In4TeSe2S [P3m1] by PBE+D3(BJ) => density ρ 5.327 g/cm^3, mean nearest-neighbour distance 2.680 Å, a 4.068 Å, c 16.90 Å, mean bond length between the In site and its 4 nearest neighbours 2.709 Å
Pb<sub>2</sub>SeS [P-4m2, No. 115] by r2SCAN meta-GGA => density ρ 5.746 g/cm^3, mean nearest-neighbour distance 2.886 Å, a 4.772 Å, c 6.669 Å, mean bond length between the Pb site and its 4 nearest neighbours 2.912 Å
LiCu3In2 [P63/mmc] by GGA-PBE => density ρ 6.264 g/cm^3, mean nearest-neighbour distance 2.542 Å, a 4.275 Å, c 14.31 Å
GaBNSb [P-6m2, No. 187] by PBE+D3(BJ) => density ρ 4.561 g/cm^3, mean nearest-neighbour distance 2.026 Å, a 3.510 Å, c 7.381 Å, mean bond length between the Sb site and its 3 nearest neighbours 2.026 Å
Ta<sub>2</sub>S<sub>5</sub> [Pbam, No. 55] by GGA-PBEsol => density ρ 4.851 g/cm^3, mean nearest-neighbour distance 2.294 Å, a 5.975 Å, cell parameter along the b axis 15.30 Å, c 3.910 Å, mean bond length between the S site and its 2 nearest neighbours 2.357 Å
AuGaCl<sub>4</sub> [C2/m, No. 12] by PBE+D3(BJ) => density ρ 4.824 g/cm^3, mean nearest-neighbour distance 2.440 Å, a 11.66 Å, cell parameter along the b axis 3.555 Å, c 6.959 Å, conventional unit-cell parameter β 102.8 deg
WZrRuN3 [P-6] by GGA-PBEsol => density ρ 10.39 g/cm^3, mean nearest-neighbour distance 2.107 Å, a 5.174 Å, c 2.882 Å, mean bond length between the W site and its 6 nearest neighbours 2.094 Å
CaGe [Cmcm, No. 63] by DFT-LDA => density ρ 4.061 g/cm^3, mean nearest-neighbour distance 2.787 Å, a 4.431 Å, cell parameter along the b axis 10.58 Å, c 3.934 Å, mean bond length between the Ca site and its 15 nearest neighbours 3.439 Å [measured: a = 4.57, b = 10.832, c = 3.998 Å (single crystal, 200 K, single-crystal X-ray diffraction, on the paper's own axes)]
rock-salt ScS [Fm-3m, No. 225], +2% (001) biaxial strain by r2SCAN meta-GGA => density ρ 3.482 g/cm^3, mean nearest-neighbour distance 2.594 Å, smallest first-neighbour distance of sulfur 2.594 Å, maximum distance from S to its first-shell neighbors 2.661 Å, perpendicular strain ε<sub>⊥</sub> along the (001) normal -0.563 % [measured: unstrained ScS (Fm-3m): density 3.66 g/cm³ (x-ray)]
NiPt [Pm-3m, No. 221] by GGA-PBE => density ρ 15.84 g/cm^3, mean nearest-neighbour distance 2.585 Å, a 2.985 Å, minimum nearest-neighbour distance for Pt 2.585 Å
In<sub>4</sub>P<sub>2</sub>AsSb [P-4m2, No. 115] by r2SCAN meta-GGA => density ρ 5.206 g/cm^3, mean nearest-neighbour distance 2.621 Å
hcp Cu by r2SCAN meta-GGA => density ρ 9.174 g/cm^3, mean nearest-neighbour distance 2.532 Å, a 2.532 Å, c 4.144 Å, mean bond length between the Cu site and its 12 nearest neighbours 2.534 Å [measured: Cu (Fm-3m): density 8.89 g/cm³ (rolled)]